Computed values

cubic CdF<sub>2</sub> was studied in PET-MAD-S 1.6 (machine-learned potential), where its mean atomic volume equals 13 Å³ per atom. Measurements on it find a volume of 13.03 Å³/atom (diffraction). RuO<sub>2</sub> (space group P4<sub>2</sub>/mnm, no. 136) (+1% [001] uniaxial strain, lateral dimensions fixed) was studied in DFT-PBEsol, where its electronic DOS in a window of about ±0.2 eV centered on the Fermi energy equals 0.562 states/eV per atom, its ħω_p (directional average) equals 3.564 eV, its in-plane Drude plasma frequency equals 3.559 eV, its free-carrier plasma energy in the c direction equals 3.572 eV, its direction-averaged ρλ equals 12.01 10⁻¹⁶ Ω m² and its ρλ perpendicular to the c-axis equals 12.32 10⁻¹⁶ Ω m². In experiments on RuO2 (P42/mnm), the plasma energy is 3.16 eV (in the basal plane, for light polarised along a, at 10 K and at room temperature, from optical reflectivity, on a single crystal). In experiments on unstrained RuO2 (P42/mnm), the plasma energy is 5.22 eV (Drude term of Drude-Lorentz fit, bulk). Within GFN1-xTB (tight binding), BN (space group P-6m2, no. 187) (ε<sub>biax</sub> = -3% in the (0001) plane) is found to have a mean atomic volume of 9 Å³ per atom. As measured, unstrained BN (F-43m) has a volume of 5.91 Å³/atom (diffraction). Within PET-OMat-S+D3(BJ) (machine-learned potential), Al<sub>3</sub>P<sub>2</sub>Sb (space group I-4m2, no. 119) is found to have a mean atomic volume of 23 Å³ per atom. Within rVV10, TaMo<sub>2</sub>CN<sub>2</sub> (space group P-6m2, no. 187) is found to have a mean atomic volume of 11 Å³ per atom. TaNbSi (space group P3m1) was studied in DFT-PBEsol, where its direction-averaged ρλ equals 12.68 10⁻¹⁶ Ω m², its ρλ perpendicular to the c-axis equals 11.24 10⁻¹⁶ Ω m², its c-axis resistivity–mean free path product equals 17.03 10⁻¹⁶ Ω m², its VRH Poisson's ratio equals 0.394, its v<sub>L</sub> (polycrystal) equals 4.796 km s⁻¹ and its isotropic aggregate V<sub>S</sub> equals 2.009 km s⁻¹. Within DFT (LDA), galena (PbS) (pressurized to 3 GPa) (remark: doubtful; without LO-TO splitting) is found to have a top zone-centre optical mode of 103 cm^-1. Measurements on PbS (Fm-3m) at ambient pressure find a highest zone-centre phonon of 65 cm⁻¹ (at 300 K). Mg<sub>3</sub>ZnO<sub>4</sub> (space group Pm-3m, no. 221) (ε<sub>biax</sub> = -2% in the (001) plane) was studied in DFT-PBEsol, where its mean atomic volume equals 9 Å³ per atom. Ti3W3Al2 (space group R32) was studied in PET-OMat-S (machine-learned potential), where its modulus of rigidity (Hill average) equals 66.25 GPa, its E<sub>Hill</sub> equals 175.2 GPa, its single-crystal elastic constant C11 equals 255.6 GPa, its single-crystal elastic constant C12 equals 115.6 GPa, its single-crystal elastic constant C13 equals 128.6 GPa and its single-crystal elastic constant C33 equals 223.5 GPa. Zn<sub>2</sub>SeO (space group P-4m2, no. 115) was studied in DFT-PBEsol, where its computed band gap equals 0.0 eV. AgRu<sub>3</sub> (space group I4/mmm, no. 139) was studied in DFT-PBEsol, where its lowest zone-center optical phonon frequency (negative if imaginary) equals 132.9 cm^-1, its basal-plane resistivity due to electron-phonon scattering at 300 K equals 19.95 μΩ cm, its e-ph resistivity at 300 K (I ∥ c) equals 55.59 μΩ cm, its electron-phonon coupling constant λ equals 0.839 and its electron mean free path λ (300 K) equals 2.737 nm. Rh (pressurized to 5 GPa) was studied in PET-OMAD-S (machine-learned potential), where its bulk modulus equals 311 GPa. Experiment gives Rh (fcc, Fm-3m) at ambient pressure a bulk modulus of 276 GPa.